We ran DFT (r2SCAN) on Al2BP2As (space group P3m1, #156) ((10-10)-plane biaxial strain: -1%) and found that its c lattice constant is 9.126 angstrom, its crystallographic density D_x is 3.090 g cm⁻³, its mean NN distance is 2.176 angstrom, its d_min(P–first shell) is 1.959 angstrom, its longest P–neighbour distance in the first coordination sphere is 2.337 angstrom and its strain component in the direction normal to (10-10) is 0.605 %. When Cs2PbBr2At2 (space group I4/mmm, #139) (pressure: 1.5 GPa) is calculated with DFT (r2SCAN) (remark: doubtful: two programs disagree under PBEsol), the c lattice constant is 18.88 angstrom. We ran DFT (r2SCAN) on Ga4N3As (space group P3m1, #156) ((10-10)-plane biaxial strain: +3%) and found that its c lattice constant is 11.62 angstrom, its crystallographic density D_x is 5.733 g cm⁻³, its mean NN distance is 2.032 angstrom, its d_min(Ga–first shell) is 1.969 angstrom, its longest Ga–neighbour distance in the first coordination sphere is 2.058 angstrom and its strain component in the direction normal to (10-10) is -1.985 %. We ran DFT (r2SCAN) on PdAu (space group R-3m, #166) (remark: doubtful: two programs disagree under PBEsol) and found that its c lattice constant is 13.81 angstrom. When LiBeAs (space group P4/nmm, #129) ((100)-plane biaxial strain: -1.5%) is calculated with DFT (PBEsol), the c lattice constant is 6.060 angstrom, the crystallographic density D_x is 3.649 g cm⁻³, the mean NN distance is 2.393 angstrom, the d_min(As–first shell) is 2.295 angstrom, the longest As–neighbour distance in the first coordination sphere is 2.320 angstrom and the strain component in the direction normal to (100) is 0.278 %. In the lab, unstrained LiBeAs (P4/nmm) shows a = 3.749, c = 6.219 Å (diffraction). In the lab, unstrained LiBeAs (ZrSiS type, P4/nmm) shows a density of 3.41 g/cm³ (single crystal). When D022 VPt3 ((100)-plane biaxial strain: +3%) is calculated with DFT (r2SCAN), the c lattice constant is 8.141 angstrom, the crystallographic density D_x is 17.49 g cm⁻³, the mean NN distance is 2.727 angstrom, the d_min(Pt–first shell) is 2.727 angstrom, the longest Pt–neighbour distance in the first coordination sphere is 2.869 angstrom and the strain component in the direction normal to (100) is -3.336 %. In the lab, unstrained VPt3 (I4/mmm) shows a = 3.861, c = 7.824 Å (diffraction). When platinum(II) sulfide (PtS) (space group P4_2/m, #84) (ε_[110] = -4.5%, uniaxial) is calculated with DFT (r2SCAN), the c lattice constant is 6.696 angstrom, the crystallographic density D_x is 11.14 g cm⁻³, the mean NN distance is 2.314 angstrom, the d_min(S–first shell) is 2.289 angstrom, the longest S–neighbour distance in the first coordination sphere is 2.351 angstrom and the mean ε_trans is 1.539 %. When unstrained PtS (cooperite, tetragonal, P42/mmc) is measured, the density is 10.04 g/cm³. When GaBP2 (space group P-4m2, #115) (ε_[100] = +0.8%, uniaxial) is calculated with DFT (r2SCAN), the c lattice constant is 5.132 angstrom, the crystallographic density D_x is 3.761 g cm⁻³, the mean NN distance is 2.116 angstrom, the d_min(P–first shell) is 2.053 angstrom, the longest P–neighbour distance in the first coordination sphere is 2.297 angstrom and the mean ε_trans is -0.134 %. When InAl2P2As (space group P3m1, #156) ((10-10)-plane biaxial strain: +4.5%) is calculated with DFT (r2SCAN), the c lattice constant is 10.33 angstrom, the crystallographic density D_x is 3.476 g cm⁻³, the mean NN distance is 2.468 angstrom, the d_min(As–first shell) is 2.521 angstrom, the longest As–neighbour distance in the first coordination sphere is 2.602 angstrom and the strain component in the direction normal to (10-10) is -2.742 %. When Au2InGaTe4 (space group P1, #1) is calculated with r2SCAN+D3(BJ) (remark: doubtful: two programs disagree under rVV10), the c lattice constant is 8.400 angstrom. We ran hybrid DFT (HSE06) on CsKSbH (space group P3m1, #156) (remark: doubtful: two programs disagree under PBEsol) and found that its c lattice constant is 5.054 angstrom. We ran DFT (r2SCAN) on sodium iodate (NaIO3) (space group R3m, #160) (remark: doubtful: two programs disagree under PBEsol) and found that its c lattice constant is 8.576 angstrom.